When Al6 Mn1 Sn2 (P-62m) is calculated with DFT-PBEsol, the volume is 18.1 Å³/atom.
When Y3InN2 (P63/mmc) is calculated with PET-MAD-S 1.6 (machine-learned potential), the volume is 18.8 Å³/atom.
When Fe1 Lu4 Mg3 (P4/mmm) is calculated with GAM (remark: doubtful: it relaxed to a cell whose proportions differ from the given one's by over 8%), the volume is 24.3 Å³/atom.
When Al1 Cu1 Rh2 (P2/m) is calculated with DFT-PBEsol, the volume is 13.1 Å³/atom.
When Cd1 Hg2 Mg2 S8 Zn3 (Pm) is calculated with PET-OMAD-S (machine-learned potential), the volume is 22.1 Å³/atom.
When F6 Sr1 V1 (R-3m) is calculated with SevenNet-l3i5 (machine-learned potential), the volume is 13.5 Å³/atom.
When Ge4 Ti1 V1 (F222) ((001) biaxial strain, ε = +1.6%) is calculated with DFT-r2SCAN, the volume is 15.5 Å³/atom.
We ran r²SCAN+D3(BJ) on NbMoWSSe5 (Cm) (+3.6% biaxial strain in the (001) plane) and found that its volume is 21.6 Å³/atom.
When Fe15 Mn1 (Pm-3m) is calculated with DFT-PBEsol, the volume is 10.8 Å³/atom.
We ran MACE-MPA-0 (machine-learned potential) on Co2Ni2Cu3 (Imm2) and found that its volume is 11.4 Å³/atom.
We ran DFT-PBEsol on Cu1 Ge1 Mn2 O6 (R3) and found that its volume is 9.6 Å³/atom.
When Ca3Ag3AsP2 (P-6) is calculated with MS2, the volume is 20.3 Å³/atom.
We ran SevenNet-l3i5 (machine-learned potential) on Ge5 Si2 (R3m) (under 6 GPa) and found that its volume is 21.2 Å³/atom.
We ran DFT-HSE06 on Cu4 Ni1 Pt5 (P4/mmm) and found that its volume is 13.6 Å³/atom.
We ran DFT-HSE06 on TaW7 (I4/mmm) and found that its volume is 16.0 Å³/atom.
When Mg1 Pb1 Sn1 Te3 (P3m1) is calculated with PBE0, the volume is 31.0 Å³/atom.
When Ag2 Hg1 Se4 Si1 (I-42m) is calculated with optPBE-vdW, the volume is 27.1 Å³/atom.
We ran MACE-MPA-0 (machine-learned potential) on calcio-olivine (C2S) and found that its volume is 14.2 Å³/atom. In the lab, Ca2SiO4 (Pnma) shows a volume of 14.02 Å³/atom (diffraction).
We ran DFT-PBEsol on Ag1 Cu4 S4 (P-3m1) and found that its volume is 16.4 Å³/atom.
We ran DFT-HSE06 on As2 Ba1 Cd1 Cs2 (Pccm) and found that its volume is 38.4 Å³/atom.
We ran DFT-PBEsol on Ca1 N1 Ta3 (Cmcm) and found that its volume is 16.6 Å³/atom.
We ran r²SCAN+D3(BJ) on magnesium thioindate (P6<sub>3</sub>mc) (uniaxial strain ε = +1% along [1-100]) and found that its volume is 23.3 Å³/atom. In the lab, unstrained MgIn2S4 (Fd-3m) shows a volume of 21.80 Å³/atom (diffraction).
When Hg1 In1 La1 S3 (Cmcm) (uniaxial strain ε = +0.5% along [100]) is calculated with DFT-r2SCAN, the volume is 28.4 Å³/atom.
When T′-phase lanthanum copper oxide is calculated with DFT-r2SCAN, the volume is 14.3 Å³/atom. In the lab, La2CuO4 (Cmce) shows a volume of 13.63 Å³/atom (diffraction).
We ran DFT-r2SCAN on C2 Nb4 Pb1 (R-3m) and found that its volume is 15.5 Å³/atom.
When Mo1 Nb3 W4 (P4/mmm) is calculated with DFT-r2SCAN, the volume is 16.6 Å³/atom.
We ran rVV10 on C<sub>14</sub>H<sub>10</sub>As<sub>4</sub> (P-1) and found that its volume is 12.3 Å³/atom.
When bismuth tetroxide (P4<sub>2</sub>/mnm) (initial structure: rutile) is calculated with MACE-MPA-0 (machine-learned potential), the volume is 15.9 Å³/atom. Experiment gives BiO2 (P21/m) a volume of 23.80 Å³/atom (298 K, diffraction).
When Co4 Rh1 (I4/m) is calculated with SevenNet-l3i5 (machine-learned potential), the volume is 11.5 Å³/atom.
When Tl2LiMnH6 (P-3m1) (at 2 GPa) is calculated with DFT-r2SCAN, the volume is 11.8 Å³/atom.
When Cu1 Mo1 Ti2 (Fm-3m) is calculated with PET-OMat-S (machine-learned potential), the volume is 15.1 Å³/atom.
When cubic cesium lead tribromide (Pm-3m) (uniaxial strain ε = -3% along [001]) is calculated with DFT-r2SCAN, the volume is 40.8 Å³/atom. In the lab, unstrained CsPbBr3 (Pm-3m) shows a volume of 40.45 Å³/atom (diffraction).